Computed values

With HSE06 hybrid DFT, we obtain for orthorhombic ZnSnN2 in #26 a ΔHf of 0.02 eV/atom. With r2SCAN meta-GGA, we obtain for monoclinic CsTlTi2O5 in #8 a volume per atom of 17.4 Å³/atom. With r2SCAN+rVV10, we obtain for CsBrClF in P4mm a volume per atom of 30.9 Å³/atom. Calculations on cubic MgTa3C4 in #221 with r2SCAN meta-GGA yield a ρ of 11.57 g/cc, a ΔE vs. competing phases of 82 meV per atom, an atomisation energy per atom of 7.44 eV/atom and a density of states at the Fermi energy of 0.23 per eV per atom. Calculations on tetragonal ScNi2Al5 in #139 with r2SCAN meta-GGA yield a ρ of 4.25 g/cc, a ΔE vs. competing phases of 33 meV per atom, an atomisation energy per atom of 4.48 eV/atom and a density of states at the Fermi energy of 0.37 per eV per atom. With r2SCAN with independent particles and HSE06's gap, we obtain for tetragonal PaBO4 in #141 an Abbe number of 23.1. With DFT (PBEsol), we obtain for hexagonal ZrNi2Zn in #194 a ρ of 8.11 g/cc and a density of states at the Fermi energy of 0.62 per eV per atom. In experiments on KTlO (C2/m), the volume is 23.41 Å³/atom (diffraction). Calculations on cubic KTlO in #216 with r2SCAN+rVV10 yield a volume per atom of 23.5 Å³/atom. With DFT (PBEsol), we obtain for Pd8Pt11Zn5 in P4/mmm a ρ of 15.90 g/cc and a density of states at the Fermi energy of 0.82 per eV per atom. Calculations on rhombohedral Ga3GeS3 in #166 with r2SCAN+D4 yield a m*_DOS,e of 0.32 mₑ, a closest approach in energy of the next band to the lowest conduction band in the vicinity of the CBM of 0.13 eV, an electron effective mass in the lightest direction of 0.27 mₑ, an electron effective mass in the heaviest direction of 0.40 mₑ, an energy separation to the next conduction band at the CBM of 0.40 eV and a m*_DOS,h of 0.86 mₑ. Calculations on monoclinic HfSe2Cl2 in #12 with r2SCAN+rVV10 yield a ρ of 5.53 g/cc, a ΔE vs. competing phases of 17 meV per atom and an atomisation energy per atom of 4.48 eV/atom. With r2SCAN+D4, we obtain for monoclinic Bi(TeO3)F in #4 a static dielectric constant of 20.3. Experimentally, ScVO4 (I41/amd) has a highest zone-centre phonon of 914.2 cm⁻¹ (powder, Raman). With r2SCAN+rVV10, we obtain for zircon-type ScVO4 (remark: without LO-TO splitting) a highest-frequency Γ mode without LO–TO splitting of 945 cm⁻¹. Calculations on orthorhombic YGe in #62 with a learned potential, quasi-harmonic to first order, on a structure that the potential relaxed and DFT didn't yield an average linear thermal expansion coefficient at 300 K (machine-learning potential) of 9.0 ppm/K, an average coefficient of linear thermal expansion between 300 and 1000 K from a machine-learned interatomic potential of 9.3 ppm/K, a MLIP-predicted mode-averaged Gruneisen parameter at T = 300 K of 1.26, a thermal pressure coefficient αK_T at 300 K (MLIP) of 2.00 MPa/K, a lattice thermal expansion coefficient (1/a)(da/dT) at 300 K with an ML potential of 8.6 ppm/K and a linear thermal expansivity parallel to b at T = 300 K (machine-learned force field) of 10.7 ppm/K. Calculations on trigonal LuSnSbO6 in #149 with a calculation of effective masses (r2SCAN on HSE06's structure, without spin-orbit coupling) yield an effective hole mass mh* along the direction of smallest mass of 2.92 mₑ, a hole effective mass in the heaviest direction of 9.95 mₑ, an energy separation between the highest and second-highest valence bands at the VBM k-point of 0.02 eV, a closest approach in energy of the next band to the lowest conduction band in the vicinity of the CBM of 3.32 eV and a smallest energy separation to the next band among states near the valence band maximum of 0.00 eV. Calculations on rhombohedral Ca3Be2Al7 in #166 with DFT (PBEsol) yield a ΔHf of -0.20 eV/atom. Calculations on tetragonal CaZn4O5 in #82 with HSE06 hybrid DFT yield a calculated smallest direct gap of 3.06 eV. As measured, SbSBr (Pnma) has a band gap of 2.22 eV (SbSI type). With HSE06 hybrid DFT, we obtain for SbSBr in Pnma a calculated band gap Eg of 2.39 eV. Calculations on Na2CaHg in Pmmn with r2SCAN+rVV10 yield a ρ of 4.07 g/cc, a ΔE vs. competing phases of 111 meV per atom, an atomisation energy per atom of 1.50 eV/atom and a density of states at the Fermi energy of 0.50 per eV per atom. With r2SCAN meta-GGA, we obtain for orthorhombic Ba2TiSnO6 in #38 a volume per atom of 13.6 Å³/atom. Calculations on tetragonal BaCu2O2 in #141 with r2SCAN meta-GGA yield a κL,max/κL,min (r2SCAN, 300 K) of 1.4, a r2SCAN phonon thermal conductivity κph in the direction of poorest heat conduction at 300 K of 2.29 W m-1 K-1, a mean phonon Γ/ω (r2SCAN, 300 K) of 4.1 %, a phonon thermal conductivity κph in the direction where it is highest, from the Boltzmann equation with r2SCAN at 300 K of 3.18 W m-1 K-1, a phonon MFP at 50% of cumulative κL at 300 K from the Boltzmann transport equation with r2SCAN of 10.5 nm and a Tr(κL)/3 of the isotopically pure material at 300 K (BTE, r2SCAN functional) of 2.90 W m-1 K-1. With phonons alone in r2SCAN, at 300 K, we obtain for tetragonal LiPd2Cd in #123 an electron λ_mfp (300 K, r2SCAN) of 29.7 nm. In experiments on RbI3 (Pnma), the formation enthalpy is -82.8 kcal/mol, or -0.898 eV/atom (298 K). Calculations on orthorhombic RbI3 in #69 with rev-vdW-DF2 yield a ΔHf of -0.72 eV/atom. Calculations on cubic Cs2AgPBr6 in #225 with r2SCAN+rVV10 yield a volume per atom of 30.9 Å³/atom.